Simulation summary

Zr2Ti2C3N (space group R-3m) / PET-OMAD-S (machine-learned potential) (remark: without LO-TO splitting) / ω_max(Γ): 695 cm^-1
TiAgCu4 intermetallic (space group F-43m), neutral titanium vacancy (VTi), 24-atom cell, chemical potentials of the pure elements / r2SCAN / defect formation enthalpy ΔH_f: 2.01 eV
Ag2CdSiSSe3 (space group Cm), (010) surface, 12.2 Å film / r²SCAN+D3(BJ)-ATM / E_surf: 0.52 J/m2
Co2FeAl intermetallic (space group Fm-3m), cobalt-site silver (AgCo), 12.5% Ag doping / PBEsol+DMFT / long-time d-shell moment in the paramagnet (maximum over sites): 2.552 μB / largest instantaneous d-shell moment m_inst: 2.760 μB
Hg6Zn3TeS5Se3 (space group P1), middle pair / r2SCAN (remark: doubtful: the reference from which the result counts may be unsound) / defect–defect interaction energy (negative if attractive): -0.043 eV
chalcopyrite ZnSiP2 (space group I-42d), silicon-site ruthenium (RuSi), 6.25% Ru doping / r2SCAN / calculated maximum gap around the Fermi energy: 1.102 eV / calculated gap between the highest occupied and lowest unoccupied levels: 1.102 eV; vs measured: ZnSiP2 (chalcopyrite, I-42d): band gap 2.1 eV (earlier experiments on single crystals)
α-TiAu, titanium-site iron (FeTi), 1/16 substitution / r²SCAN+rVV10 / density of states within about 0.4 eV of the Fermi energy: 0.573 states/eV per atom / spin polarization near the Fermi level: 6.92 % / net spin magnetisation per cell: 3.64 μB / largest single-site spin moment (m_max): 3.215 μB
VZn8 intermetallic (space group I4/mmm) / HSE06 / formation enthalpy: -0.01 eV/atom
Ag4CuIn (space group P3m1), (11-20) surface, 7.3 Å film / HSE12 / calculated band-gap energy: 0.00 eV
TiV2 intermetallic, film, in (110) orientation,, ca. 9 Å thick, outermost titanium exchanged for hafnium / r2SCAN / workfunction: 4.51 eV
Mg2Ta2O7 (space group P-1) / r2SCAN / formation enthalpy: -3.12 eV/atom
ZrSn2S2Se4 (space group Cm) / r²SCAN+D3(BJ) / formation enthalpy: -0.84 eV/atom
(100)-oriented FrNa2SbS4 surface (space group I-42m), 3.7-Å-thick slab / PBEsol / ionisation energy: 5.66 eV
Ti2ZnAl intermetallic (space group P4/mmm), neutral titanium vacancy (VTi), 32-atom cell, chemical potentials of the pure elements / MACE-MPA-0 (machine-learned potential) / defect formation enthalpy ΔH_f: 2.01 eV
CdSn4Se5 (cadmium tin selenide) (space group I4), neutral cadmium on the selenium site (CdSe) (next to 2 Cd and 4 Sn), 30-atom cell, chemical potentials of the pure elements / vdW-DF3-opt2 (remark: doubtful: it includes the strain energy of another functional's geometry) / defect formation enthalpy ΔH_f: 1.88 eV
TaMo3Se8 (tantalum molybdenum selenide) (space group P-6m2) / LDA (remark: doubtful: it includes the strain energy of another functional's geometry) / formation enthalpy: -0.73 eV/atom